Ca1 Ge2 Pd1 Ru1 (I-4m2) was studied in SCAN, where its volume equals 17.9 Å³ per atom.
Pt1 Rb2 Se2 (Immm) (+1.2% equibiaxial strain in (100)) was studied in B3LYP, where its volume equals 32.0 Å³ per atom.
Within optB88-vdW, Sn2PtS3Te3 (P3m1) is found to have a volume of 26.6 Å³ per atom.
Nb1 P2 (P6/mmm) was studied in vdW-DF3-opt2, where its volume equals 14.8 Å³ per atom.
Within DFT (PBEsol), Al1 Au1 (P-3m1) (4/4 SL) is found to have a volume of 16.6 Å³ per atom.
NaLi2MoF6 (R-3) (+1.5% uniaxial strain along [0001]) was studied in HSE06 hybrid DFT, where its volume equals 12.2 Å³ per atom.
Within optB88-vdW, As1 Bi3 P2 (Cm) is found to have a volume of 28.8 Å³ per atom.
Pt2 S2 Se1 Te1 (P3m1) was studied in rev-vdW-DF2, where its volume equals 21.3 Å³ per atom.
Ca5Sb2OTe (P4/mmm) was studied in r2SCAN+rVV10, where its volume equals 27.0 Å³ per atom.
Within SCAN+rVV10, ordered HgS0.5Te0.5 (P-4m2) (+1% equibiaxial strain in (001)) is found to have a volume of 29.7 Å³ per atom.
Within DFT (PBEsol), ordered Ga0.5Al0.5N (I-42d) is found to have a volume of 10.9 Å³ per atom.
Cs3 K3 S2 Se3 Te1 (R3) was studied in DFT-LDA, where its volume equals 35.8 Å³ per atom.
S3 Se1 Tl3 V1 (R3m) was studied in DFT (PBEsol), where its volume equals 26.4 Å³ per atom.
Within r2SCAN+SOC, Ba1 Cd1 Pt4 (F-43m) is found to have a volume of 19.5 Å³ per atom.
Within HSE06 hybrid DFT, Ni5Pb (Cmmm) (remark: doubtful: it relaxed to a cell whose proportions differ from the given one's by over 8%) is found to have a volume of 13.3 Å³ per atom.
Hg1 Pb1 S1 Se1 (P3m1) was studied in WC, where its volume equals 28.4 Å³ per atom.
A-type Y2O3 (P-3m1) was studied in r2SCAN+D3(BJ), where its volume equals 13.4 Å³ per atom. In experiments on Y2O3 (Ia-3), the volume is 14.90 Å³/atom (295 K, diffraction).
Within r2SCAN+D3(BJ), K2 S4 Sn1 Sr1 (I-42m) is found to have a volume of 26.2 Å³ per atom.
Within PET-OMat-S+D3(BJ) (machine-learned potential), S6 Te2 Zr1 (C2/m) is found to have a volume of 23.7 Å³ per atom.
Within rVV10, CaTlSeI (R3m) is found to have a volume of 34.1 Å³ per atom.
Within HSE06 hybrid DFT, As1 Ca2 Mg2 P3 Sr2 (Cm) is found to have a volume of 25.3 Å³ per atom.
Within DFT (PBEsol), Ge2 Hf1 O8 Si1 (Cmm2) is found to have a volume of 9.8 Å³ per atom.
Within Stillinger-Weber (force field), Cd1 S1 (P6_3mc) is found to have a volume of 24.8 Å³ per atom. Experiment gives Cd1 S1 (F-43m) a volume of 24.81 Å³/atom (diffraction).
Within SOGGA, Ag5 W1 (R32) is found to have a volume of 16.1 Å³ per atom.
ordered AlSb0.5As0.5 (P-4m2) was studied in PET-OMat-S+D3(BJ) (machine-learned potential), where its volume equals 25.8 Å³ per atom.
Mo1 S5 Se3 W3 (P3m1) was studied in rVV10, where its volume equals 19.6 Å³ per atom.
Li1 Na1 Se3 Zr1 (C2/m) was studied in PET-MAD-S 1.6 (machine-learned potential), where its volume equals 22.3 Å³ per atom.
Within PET-OMat-S (machine-learned potential), Cd2 Zn1 (Fm-3m) is found to have a volume of 22.7 Å³ per atom.
Within DFT (PBEsol), Na3AuO (Pm-3m) (+2% biaxial strain in the (001) plane) is found to have a volume of 19.5 Å³ per atom.
F3 H5 Sr4 (P-43m) was studied in r2SCAN meta-GGA, where its volume equals 16.5 Å³ per atom.
Nb1 O3 Pb1 (Pm-3m) was studied in MACE-MPA-0 (machine-learned potential), where its volume equals 14.0 Å³ per atom.
Within DFT (PBEsol), Cr1 Fe1 Mn2 Zr2 (C2/m) (remark: doubtful) is found to have a volume of 14.0 Å³ per atom.